PtBi2 (P31m) was studied in the Boltzmann equation for a metal (on r2SCAN's electron-phonon coupling, with PBEsol's spin-orbit correction), where its mean free path of electrons at 300 K in r2SCAN, with any correction for spin-orbit coupling equals 7.0 nm, its phonon-limited resistivity at 300 K in r2SCAN, with any correction for spin-orbit coupling equals 74.30 μΩ cm, its resistivity at 300 K of a square wire 8 nm wide in r2SCAN, with any correction for spin-orbit coupling equals 83.2 μΩ cm, its Drude lifetime of the electrons at 300 K in r2SCAN, with any correction for spin-orbit coupling equals 11.3 fs, its ratio of the highest to the lowest resistivity by direction equals 1.47 and its phonon-limited resistivity at 300 K along the best direction equals 58.35 μΩ cm.
Within HSE06, Cs3YBiSb (No. 49) is found to have a calculated band gap of 1.03 eV.
Within r2SCAN, SiB2S3 (No. 166) is found to have a bulk modulus of 15 GPa.
ZnIn2Ga2O7 (No. 186) was studied in PBEsol, where its shear modulus equals 66 GPa and its Young's modulus equals 175 GPa.
Cs2SnH6 (No. 225) was studied in r2SCAN with the gap of HSE06, with independent particles, where its film's extinction coefficient k at 193 nm equals 1.00 and its film's refractive index n at 193 nm equals 1.97.
The (11-20) facet of Zn3GaO3N (No. 156) was studied in r2SCAN, where its ionization potential equals 5.85 eV.
HfTaO3N (Amm2) was studied in HSE06, where its calculated least direct gap equals 3.95 eV and its calculated band gap with spin-orbit coupling equals 3.49 eV. Experiment gives Ta0.5Hf0.5N0.5O1.5 (alloy, P21/c) a smallest direct gap of 2.66 eV (diffuse reflectance) and a band gap of 2.27 eV (diffuse reflectance).
LiAg2SbSeS3 (No. 14) was studied in at 0 K, the Pockels tensor, where its largest clamped Pockels coefficient r equals 0.00 pm/V, its clamped n³r over the permittivity along the field in the best direction equals 0.00 pm/V and its largest clamped n³r equals 0.00 pm/V.
Within HSE06, ScAlTeO6 (No. 163) is found to have a lattice thermal conductivity along a at 300 K by the Boltzmann equation in HSE06 of 14.16 W/(m K), a lattice thermal conductivity along b at 300 K by the Boltzmann equation in HSE06 of 14.16 W/(m K), a lattice thermal conductivity along c at 300 K by the Boltzmann equation in HSE06 of 10.26 W/(m K), a free path beyond which half of the heat is carried at 300 K by the Boltzmann equation in HSE06 of 45.3 nm, a mean lattice thermal conductivity with one isotope of each element at 300 K by the Boltzmann equation in HSE06 of 13.08 W/(m K) and a share of the heat-carrying phonons' scattering that is by four-phonon collisions at 300 K by the Boltzmann equation in HSE06 of 2.3 %.
The (201) facet of Si15As11 (No. 10) was studied in r2SCAN (remark: may be polar), where its surface energy equals 0.28 J/m2.
The (010) facet of PdH (No. 55) was studied in r2SCAN, where its work function equals 5.10 eV.
Within r2SCAN, the (0001) surface of BaLa4Si3O13 (P63) (remark: may be polar) is found to have a surface energy of 1.63 J/m2.
VMnFe2 (No. 216) was studied in r2SCAN, where its density equals 7.34 g/cm³, its energy above competing phases equals 64 meV/atom, its cohesive energy equals 4.36 eV/atom and its states at Fermi level equals 0.64 per eV per atom.
Within r2SCAN+rVV10, KLi2YP2 (No. 164) is found to have a bulk modulus of 41 GPa.
Zr3Pd3Sb4 (No. 220) was studied in r2SCAN, where its electronic permittivity equals 29.23, its lowest optical vibration at Γ equals 73 cm⁻¹ and its highest vibration at Γ, with the longitudinal shift equals 234 cm⁻¹.
Within PBEsol, with HSE06's band energies, TlYSe2 (No. 166) (carriers: electrons) is found to have an electron mobility from full matrix elements, along the best axis of 16 cm²/(V s), an electron mobility in the basal plane, where the crystal is tetragonal, trigonal or hexagonal of 11 cm²/(V s), an electron mobility along c, where the crystal is tetragonal, trigonal or hexagonal of 16 cm²/(V s), a weighted electron mobility of 68 cm²/(V s), a momentum relaxation time of electrons of 8 fs and a size of the Seebeck coefficient with 10¹⁸ electrons per cm³, by that model of 610 μV/K.
Within HSE06, CaMgSn3O8 (No. 186) is found to have a calculated band gap of 3.84 eV.
Within r2SCAN+rVV10, Cs2Te3 (No. 36) is found to have a density of 4.83 g/cm³, an energy above competing phases of -15 meV/atom and a cohesive energy of 2.74 eV/atom.
Within HSE06, CuAlCr2Rh2S8 (No. 44) is found to have a calculated least direct gap of 1.69 eV.
Within G0W0 from r2SCAN (with r2SCAN's spin-orbit coupling added), ZnInAlO4 (No. 63) is found to have a calculated least direct gap by G0W0 with spin-orbit coupling of 4.22 eV and a calculated excess of the least direct gap over the band gap by G0W0 with spin-orbit coupling of 0.18 eV.
Li6B7C5 (No. 189) was studied in PBEsol, where its shear modulus equals 109 GPa and its Young's modulus equals 262 GPa.
LaAl2N3 (No. 36) was studied in r2SCAN, for one domain at 0 K, where its size of the longitudinal piezoelectric coefficient d along c equals 0.6 pC/N.
Within r2SCAN, CaZn2Al2 (No. 139) is found to have a volume of 19.0 Å³/atom.
ZnMnMo3O8 (No. 186) was studied in r2SCAN+U, where its bulk modulus equals 174 GPa.